Computed values

1. Cs2Li4IrO6 (P-3m1): r2SCAN meta-GGA maximum local magnetic moment 1.24 Bohr magnetons, magnetisation μ0M 0.00 T
2. LuCo4P3 (P4/mmm): r2SCAN meta-GGA (remark: the magnetic order is undecided) maximum local magnetic moment 0.08 Bohr magnetons, magnetisation μ0M 0.03 T, magnitude of the spin polarisation P at the Fermi energy 15 %, energy change from FM to the most stable non-FM ordering 0.0 meV per magnetic atom
3. CeFe3Si2 (P6/mmm): r2SCAN meta-GGA maximum local magnetic moment 2.31 Bohr magnetons, magnetisation μ0M 0.00 T, magnitude of the spin polarisation P at the Fermi energy 0.0 %
4. LiZnFeV2O8 (Cm): r²SCAN+U maximum local magnetic moment 3.99 Bohr magnetons, magnetisation μ0M 0.00 T, energy change from FM to the most stable non-FM ordering -3 meV per magnetic atom
5. LaMnSi (P4/nmm): r2SCAN meta-GGA maximum local magnetic moment 3.64 Bohr magnetons, energy change from FM to the most stable non-FM ordering -146.2 meV per magnetic atom; vs measured: ordered moment = 3.27 μB (for Mn, at 1.4 K, by neutron diffraction, on a polycrystal)
6. K2CuFeF6 (Fm-3m): r2SCAN meta-GGA maximum local magnetic moment 3.87 Bohr magnetons, magnetisation μ0M 0.00 T, magnitude of the spin polarisation P at the Fermi energy 0.0 %, energy change from FM to the most stable non-FM ordering -10 meV per magnetic atom
7. GdMnGe2O7 (Cmme): r²SCAN+U maximum local magnetic moment 6.89 Bohr magnetons, magnetisation μ0M 0.00 T, energy change from FM to the most stable non-FM ordering -3 meV per magnetic atom
8. CaCo4 (I4/mmm): DFT (PBE) maximum local magnetic moment 1.70 Bohr magnetons, magnetisation μ0M 0.96 T, magnitude of the spin polarisation P at the Fermi energy 48 %, energy change from FM to the most stable non-FM ordering 73.8 meV per magnetic atom
9. Tl2CdCoF6 (P4/mmm): r²SCAN+U maximum local magnetic moment 2.63 Bohr magnetons, magnetisation μ0M 0.00 T, energy change from FM to the most stable non-FM ordering -13 meV per magnetic atom
10. LaMnSiF (P4/nmm): r2SCAN meta-GGA maximum local magnetic moment 3.62 Bohr magnetons, magnetisation μ0M 0.00 T, magnitude of the spin polarisation P at the Fermi energy 0.0 %, energy change from FM to the most stable non-FM ordering -268 meV per magnetic atom
11. heterosite FePO4: r²SCAN+U maximum local magnetic moment 3.97 Bohr magnetons, magnetisation μ0M 0.00 T, energy change from FM to the most stable non-FM ordering -56 meV per magnetic atom; vs measured: ordered moment = 4.15 μB (for Fe, at 2 K, by neutron diffraction, on a powder)
12. rock-salt CrN (Fm-3m): r2SCAN meta-GGA maximum local magnetic moment 2.33 Bohr magnetons, magnetisation μ0M 0.00 T, energy change from FM to the most stable non-FM ordering -249.2 meV per magnetic atom; vs measured: ordered moment = 2.4 μB (for Cr, in the orthorhombic phase below the Néel point, by neutron diffraction)
13. W2NiIr4Ga (I4/mmm): r2SCAN meta-GGA maximum local magnetic moment 0.64 Bohr magnetons, magnetisation μ0M 0.00 T, magnitude of the spin polarisation P at the Fermi energy 0.0 %, energy change from FM to the most stable non-FM ordering -2 meV per magnetic atom
14. Na2CrO3 (Cmc2_1): r2SCAN meta-GGA (remark: the magnetic order is undecided) maximum local magnetic moment 1.50 Bohr magnetons, magnetisation μ0M 0.29 T, energy change from FM to the most stable non-FM ordering 0.0 meV per magnetic atom
15. ScMn6GaPb5 (Pmm2): r2SCAN meta-GGA maximum local magnetic moment 4.07 Bohr magnetons, magnetisation μ0M 0.03 T, magnitude of the spin polarisation P at the Fermi energy 4 %
16. Co2InTeSe2 (I-4m2): r2SCAN meta-GGA maximum local magnetic moment 2.09 Bohr magnetons, magnetisation μ0M 0.00 T, magnitude of the spin polarisation P at the Fermi energy 0.0 %, energy change from FM to the most stable non-FM ordering -48.9 meV per magnetic atom